DFT results

compound; symmetry; case; experimental value; method; remark; result
scandium aluminate; No. 161; external pressure of 4 GPa; -; GGA-PBEsol; -; lowest optical phonon at the zone centre (negative if imaginary) 240.7 cm⁻¹
HfTiAg; No. 107; -0.5% biaxial strain parallel to (100); -; LDA; -; "density of states within about 0.2 eV of the Fermi level 0.513 states/eV per atom; mean Fermi velocity 4.019 10⁵ m/s"
niningerite (magnesium sulfide); -; +3% biaxial strain parallel to (001); -; PBE+D3; -; "energy relative to the unstrained cell 14.79 meV/atom; mean in-plane stress, positive in tension 4.240 GPa"
Fe7Co4Pt3; No. 123; -; -; r²SCAN; -; net moment 2.1 μB/atom
Mo3WO8; No. 10; -; -; GGA-PBEsol; -; volume 11 Å³/atom
PrYAl4; No. 216; +1% biaxial strain parallel to (001); -; GGA-PBE; -; "density of states within about 0.2 eV of the Fermi level 1.726 states/eV per atom; spin polarisation near the Fermi level 61.51 %; largest spin moment on one atom 2.041 μB; mean in-plane stress, positive in tension 1.617 GPa"
bismuth phosphate; No. 63; +1.5% biaxial strain parallel to (010); -; PET-OMat-S (machine-learned potential); -; "energy relative to the unstrained cell 3.604 meV/atom; mean in-plane stress, positive in tension 2.660 GPa"
AlB3N2P2; Pmm2; -; -; GFN1-xTB (tight binding); -; lowest optical phonon at the zone centre (negative if imaginary) -250.8 cm⁻¹
MgZn2Se3; No. 25; -; -; SevenNet-0 (machine-learned potential); without LO-TO splitting; top optical phonon 272 cm-1
Mn2ZnCoGe2; No. 187; -; -; optB88-vdW; doubtful: it includes the strain energy of another functional's geometry; energy of formation 0.1 eV/atom
HfCrN2; No. 174; -; -; r²SCAN; "not the ground state; doubtful"; "density 10.12 g/cm³; mean distance to the nearest neighbour 2.012 Å; lattice constant a 5.097 Å; lattice constant c 5.656 Å; mean distance from the Cr site to its first shell of neighbours 2.031 Å"
CoPS4; -; atomically thin sheet; -; PBE+U; -; calculated band gap 1.3 eV
K2BiNbO6; Fm-3m; on the lattice of K2TaNbO6; -; HSE06@PBE; -; calculated smallest direct gap 2.654 eV
Ga2S2Te; No. 109; +0.8% biaxial strain parallel to (001); -; GGA-PBEsol; -; "energy relative to the unstrained cell 0.474 meV/atom; mean in-plane stress, positive in tension 0.501 GPa"
MnPO3; -; atomically thin sheet; -; WC; not the ground state; largest spin moment on one atom 4.537 μB
BC2N; No. 17; +2% uniaxial deformation along [001]; -; GGA-PBEsol; without LO-TO splitting; top optical phonon 1226 cm-1
AgBiO2; No. 166; -; -; GGA-PBE; doubtful: it includes the strain energy of another functional's geometry; energy of formation -0.7 eV/atom
MnCd; No. 221; -; -; r²SCAN; -; "density of states within about 0.4 eV of the Fermi level 0.430 states/eV per atom; largest spin moment on one atom 3.992 μB"
hexagonal tungsten disilicide; -; ε_biax = +2.4% in the (0001) plane, all other strains zero; -; GGA-PBE; -; "mean distance to the nearest neighbour 2.595 Å; shortest distance from W to its first shell of neighbours 2.608 Å; longest distance from W to its first shell of neighbours 2.753 Å"
lithium nickel oxide; No. 12; -; -; SCAN; -; net moment 0.2 μB/atom
FeB-type YCu; No. 62; -; YCu (Pm-3m): formation enthalpy -39 kJ/mol; GGA-PBEsol; -; energy of formation -0.2 eV/atom
Ti5Nb2C3N4; No. 160; -; -; GGA-PBE; -; "lattice constant a 3.060 Å; lattice constant c 52.79 Å; density 6.018 g/cm³; mean distance to the nearest neighbour 2.153 Å; shortest distance from N to its first shell of neighbours 2.112 Å; longest distance from N to its first shell of neighbours 2.239 Å"
beta-indium monoselenide; No. 194; -; -; LDA (VWN); doubtful: it includes the strain energy of another functional's geometry; energy relative to the P-6m2 structure 1.65 meV/atom
InAl2AsP2; Cm; -; -; HSEsol; -; calculated smallest direct gap 2.287 eV
HfTi2MoO8; No. 44; -; -; WC; -; net moment 0.2 μB/atom
HZO; No. 65; -; -; HSE06@PBE; -; calculated band gap 5.7 eV
GeSSe; No. 1; -; -; GGA-PBEsol; -; energy of formation -0.3 eV/atom
NbMoN2; No. 194; +0.8% uniaxial deformation along [0001]; -; GGA-PBE; -; "lattice constant a 2.884 Å; lattice constant c 11.67 Å; density 8.566 g/cm³; mean distance to the nearest neighbour 2.186 Å; shortest distance from Mo to its first shell of neighbours 2.157 Å; longest distance from Mo to its first shell of neighbours 2.157 Å"
LiPdGa6; No. 123; -; -; MACE-MPA-0 (machine-learned potential); doubtful: it relaxed to a cell whose proportions differ from the given one's by over 8%; "elastic constant C44 16.10 GPa; Poisson's ratio (Hill average) 0.392; longitudinal speed of sound in a polycrystal 3.480 km/s; transverse speed of sound in a polycrystal 1.465 km/s; elastic Debye temperature 184.5 K"
CoAuSn8; C222; -; -; GGA-PBEsol; -; density of states within about 0.2 eV of the Fermi level 0.385 states/eV per atom
boron nitride; No. 42; -1.2% uniaxial deformation along [100]; -; LDA (VWN); -; hole mass (harmonic mean over directions) 0.895 m_e
face-centered cubic niobium; -; -; -; SCAN; doubtful: the cell is unstable against strain in DFT; "elastic constant C11 -37.96 GPa; elastic constant C12 282.6 GPa; elastic constant C44 -72.39 GPa"